Computed values

Experiment gives CuLuS2 (Pnma) a volume of 20.06 Å³/atom (diffraction). Calculations on hexagonal CuLuS2 [P63mc] with r²SCAN yield a mean atomic volume of 19.4 Å³ per atom.
When NpSb (Fm-3m) is measured, the volume is 30.58 Å³/atom (diffraction). With r2SCAN+rVV10, we obtain for cubic NpSb [Fm-3m] a mean atomic volume of 31.4 Å³ per atom.
Calculations on orthorhombic IrOsSi2Ta2 [Pmn21] with PBE yield a mean atomic volume of 15.0 Å³ per atom.
With PBE, we obtain for monoclinic N2S3Y4 [C2/m] a mean atomic volume of 21.4 Å³ per atom.
Calculations on rhombohedral I6Li2Pt [R-3] with r2SCAN+rVV10 yield a mean atomic volume of 31.7 Å³ per atom.
Calculations on monoclinic Cs2NbSe6V [Cm] with r²SCAN yield a mean atomic volume of 30.6 Å³ per atom.
Calculations on monoclinic Br6CrFeRb2 [P2/m] with r2SCAN+U+rVV10 yield a mean atomic volume of 29.2 Å³ per atom.
With r2SCAN+rVV10, we obtain for monoclinic Pd3S5Se [P21] a mean atomic volume of 19.6 Å³ per atom.
Calculations on Hf2GeO6 [C2] with PBE yield a mean atomic volume of 12.7 Å³ per atom.
With r²SCAN, we obtain for tetragonal CrCu2O5 [I41/a] a mean atomic volume of 11.6 Å³ per atom.
Calculations on orthorhombic AuCsHg [Cmcm] with PBE yield a mean atomic volume of 40.5 Å³ per atom.
With r2SCAN+rVV10, we obtain for monoclinic AlMn2O6Rb [Cm] a mean atomic volume of 13.9 Å³ per atom.
Calculations on rhombohedral GeK2O4Pb [R3m] with r²SCAN yield a mean atomic volume of 18.2 Å³ per atom.
Experiment gives ClKO3 (P21/m) a volume of 17.05 Å³/atom (diffraction). Calculations on monoclinic ClKO3 with HSE06+D3 yield a mean atomic volume of 16.8 Å³ per atom.
With r2SCAN+U, we obtain for Li2CaTiO4 [I-42m] a mean atomic volume of 11.1 Å³ per atom.
With PBE, we obtain for tetragonal Ca2NNdPb [P4/mmm] a mean atomic volume of 24.4 Å³ per atom.
Calculations on AgIn2Te3I [Cm] with r2SCAN+rVV10 yield a mean atomic volume of 36.1 Å³ per atom.
Calculations on trigonal K6S5 [P31m] with HSEsol yield a mean atomic volume of 30.7 Å³ per atom.
With PBE, we obtain for CuCrVO7 [Cc] a mean atomic volume of 16.0 Å³ per atom.
With PBE, we obtain for Sr3Sc4O9 [R3] a mean atomic volume of 14.0 Å³ per atom.
Experiment gives AsCa3N (Pnma) a volume of 21.45 Å³/atom (diffraction). With r2SCANh, we obtain for orthorhombic AsCa3N a mean atomic volume of 21.3 Å³ per atom.
With HSE06, we obtain for orthorhombic Cs2S4Zn3 [Ibam] a mean atomic volume of 26.2 Å³ per atom.
Calculations on hexagonal Sc2Si3Ti3 [P63/mcm] with PBE yield a mean atomic volume of 17.1 Å³ per atom.
Calculations on Mn2FeIr5 [P4/mmm] with r²SCAN yield a mean atomic volume of 13.7 Å³ per atom.
Experimentally, TiMn2 (P63/mmc) has a volume of 13.38 Å³/atom (diffraction). With r²SCAN, we obtain for TiMn2 [P63/mmc] a mean atomic volume of 14.2 Å³ per atom.
Calculations on tetragonal InPd2Y2 [P4/mbm] with r²SCAN yield a mean atomic volume of 22.0 Å³ per atom.
In the lab, ClO3SmTi (C2/m) shows a volume of 15.44 Å³/atom (diffraction). With r²SCAN, we obtain for monoclinic ClO3SmTi [C2/m] a mean atomic volume of 15.6 Å³ per atom.
With r2SCAN+rVV10, we obtain for orthorhombic RbF·H2O [Pnma] a mean atomic volume of 13.4 Å³ per atom.
Calculations on Cs2LaBr5 [Pnma] with HSEsol yield a mean atomic volume of 37.8 Å³ per atom.
Calculations on orthorhombic BaRbSi4 [C2221] with r²SCAN yield a mean atomic volume of 25.7 Å³ per atom.
With r²SCAN, we obtain for tetragonal LaSiZr [P4/nmm] a mean atomic volume of 25.3 Å³ per atom.
With r2SCAN+rVV10, we obtain for monoclinic F6NaNi2 [C2] a mean atomic volume of 11.8 Å³ per atom.